PBE0@PBE gives Mo<sub>2</sub>S<sub>3</sub>Se (P3m1) (ε<sub>biax</sub> = -1.5% in the (0001) plane) a computed electronic band gap of 1.86 eV. When Mo2S3Se (alloy, P63/mmc) is measured, the optical gap is 1.79 eV (1 layer, photoluminescence).
PBE0@PBE predicts that Ta<sub>3</sub>NbO<sub>10</sub> (Amm2) has a computed smallest valence-to-conduction band gap at the same k-point of 5.344 eV.